{"formula": "C4H5N3O2", "sg": "#1", "xc": "r2SCAN+D3(BJ)", "volume per atom [Å³ per atom]": 9.3, "observed": "volume = 9.69 Å³/atom (105 K, diffraction)"}
{"formula": "Fe2 Mn1 Ni7 Pd2", "sg": "#25", "case": "-3% biaxial strain in the (001) plane", "xc": "GGA-PBEsol", "volume per atom [Å³ per atom]": 11.2}
{"formula": "Y4Ag2ZnGa", "sg": "R-3m", "xc": "r²SCAN", "volume per atom [Å³ per atom]": 23.4}
{"formula": "Ba2 Bi1 La1 O6", "sg": "#12", "xc": "r²SCAN", "volume per atom [Å³ per atom]": 17.1}
{"formula": "tetragonal zircon BiVO4", "sg": "#141", "case": "+2.25% uniaxial strain along [001]", "xc": "LDA", "volume per atom [Å³ per atom]": 14.0, "observed": "unstrained BiVO4 (I41/amd): volume = 14.63 Å³/atom (diffraction)"}
{"formula": "AgPS", "sg": "Pnma", "case": "at 2 GPa", "xc": "r²SCAN", "volume per atom [Å³ per atom]": 20.1}
{"formula": "Al6 As1 N2 P3", "sg": "#156", "xc": "PET-OMat-S (machine-learned potential)", "volume per atom [Å³ per atom]": 17.5}
{"formula": "γ′-Ni3Al", "case": "-1% biaxial strain in the (001) plane", "xc": "r²SCAN", "volume per atom [Å³ per atom]": 10.9}
{"formula": "Cl1 F1 H8 P2", "sg": "#216", "xc": "WC", "volume per atom [Å³ per atom]": 10.4}
{"formula": "Hf2 S3 Te3 Zr1", "sg": "#156", "xc": "r2SCAN+rVV10", "volume per atom [Å³ per atom]": 26.4}
{"formula": "4Hc-TaSe2", "case": "-0.5% biaxial strain in the (0001) plane", "xc": "r2SCAN+D3(BJ)", "volume per atom [Å³ per atom]": 21.9, "observed": "unstrained TaSe2 (P63mc): volume = 21.75 Å³/atom (diffraction)"}
{"formula": "DyCoAl2", "sg": "Cmcm", "xc": "PET-OMat-S (machine-learned potential)", "volume per atom [Å³ per atom]": 17.6}
{"formula": "Mo2C", "sg": "Pnma", "xc": "OFR2", "volume per atom [Å³ per atom]": 12.3}
{"formula": "Bi2 Cu1 Zr6", "sg": "#189", "xc": "SevenNet-0 (machine-learned potential)", "volume per atom [Å³ per atom]": 22.7}
{"formula": "Bi1 Na1 O6 Ru1 Sb1", "sg": "#146", "xc": "CHGNet 0.3.0 (machine-learned potential)", "volume per atom [Å³ per atom]": 13.7}
{"formula": "AlMo", "sg": "C2/m", "xc": "GGA-PBEsol", "volume per atom [Å³ per atom]": 15.0}
{"formula": "montroydite (HgO)", "sg": "Pnma", "case": "-1.6% biaxial strain in the (010) plane", "xc": "HSE06+D3", "volume per atom [Å³ per atom]": 17.0, "observed": "unstrained HgO (Pnma): volume = 16.07 Å³/atom (diffraction)"}
{"formula": "Re1 S6 Se2 V3", "sg": "#44", "xc": "rVV10", "volume per atom [Å³ per atom]": 18.6}
{"formula": "CS2", "sg": "Cmce", "case": "at 2 GPa", "xc": "r2SCAN+D3(BJ)", "volume per atom [Å³ per atom]": 21.7}
{"formula": "Ir3Si2", "sg": "P-3m1", "case": "-2% biaxial strain in the (0001) plane", "xc": "MACE-MPA-0 (machine-learned potential)", "volume per atom [Å³ per atom]": 14.2}
{"formula": "Nb3AlN2", "sg": "P63/mmc", "case": "-2% biaxial strain in the (0001) plane", "xc": "r²SCAN", "volume per atom [Å³ per atom]": 13.1}
{"formula": "Co3 Fe1 Pt1", "sg": "#11", "case": "+1.5% biaxial strain in the (001) plane", "xc": "GGA-PBEsol", "volume per atom [Å³ per atom]": 11.8}
{"formula": "Fe2 Mg1 O9 Sr3", "sg": "#164", "xc": "MACE-MPA-0 (machine-learned potential)", "volume per atom [Å³ per atom]": 12.1}
{"formula": "Cd4 Hg1 S1 Te4", "sg": "#160", "xc": "LDA", "volume per atom [Å³ per atom]": 31.7}
{"formula": "Sr2HfTiO6", "sg": "P4/mmm", "case": "at 5 GPa", "xc": "HSE", "volume per atom [Å³ per atom]": 12.5}
{"formula": "In2 Pb2 Po2 S3", "sg": "#164", "case": "+1.6% biaxial strain in the (0001) plane", "xc": "BEEF-vdW", "volume per atom [Å³ per atom]": 30.9}
{"formula": "4H-ZnS", "sg": "#186", "case": "-3% uniaxial strain along [1-100]", "xc": "HSE", "volume per atom [Å³ per atom]": 19.6, "observed": "unstrained ZnS (4-layer polytype, P63mc): volume = 19.81 Å³/atom (diffraction)"}
{"formula": "Al2 C1 N1 Nb4", "sg": "#162", "xc": "PET-OMat-S (machine-learned potential)", "volume per atom [Å³ per atom]": 14.7}
{"formula": "C4H4O2", "sg": "#4", "case": "at 1.5 GPa", "xc": "rVV10", "volume per atom [Å³ per atom]": 9.0, "observed": "C4H4O2 (P21) at ambient pressure: volume = 10.63 Å³/atom (190 K, diffraction)"}
{"formula": "F34 Fe7 Sn7", "sg": "#12", "xc": "HSE", "remark": "not the ground state", "volume per atom [Å³ per atom]": 14.6}
{"formula": "Al1 Cs2 F1 H4", "sg": "#123", "xc": "vdW-DF", "volume per atom [Å³ per atom]": 21.1}
{"formula": "Ba3 O6 Sn2 Sr1", "sg": "#164", "xc": "GGA-PBEsol", "volume per atom [Å³ per atom]": 19.5}